HISS gives KCuO (I4/mmm) a volume of 19.8 Å³ per atom. As measured, KCuO (I4/mmm) has a volume of 19.82 Å³/atom (diffraction).